{"compound": "gadolinium orthotantalate", "space_group": "P2/c", "system": "biaxially strained by +2% in the (001) plane", "method": "DFT-PBEsol", "remark": "without LO-TO splitting", "highest zone-center phonon frequency [cm-1]": 775}
{"compound": "15R-carborundum", "system": "biaxially strained by +0.8% in the (11-20) plane", "expt.": "unstrained SiC (15R, R3m): highest zone-centre phonon = 965 cm⁻¹ (Raman)", "method": "hybrid DFT (HSE06)", "remark": "without LO-TO splitting", "highest zone-center phonon frequency [cm-1]": 943}
{"compound": "Sc2InAl2N5", "space_group": "R-3m", "method": "DFT (r2SCAN)", "remark": "without LO-TO splitting", "highest zone-center phonon frequency [cm-1]": 734}
{"compound": "4Hb-tantalum disulphide", "space_group": "P6_3/mmc", "system": "biaxially strained by +1% in the (0001) plane", "expt.": "unstrained TaS2 (2H, P63/mmc): highest zone-centre phonon = 400 cm⁻¹ (Raman spectroscopy)", "method": "HSE06+D3(BJ)", "remark": "without LO-TO splitting", "highest zone-center phonon frequency [cm-1]": 414}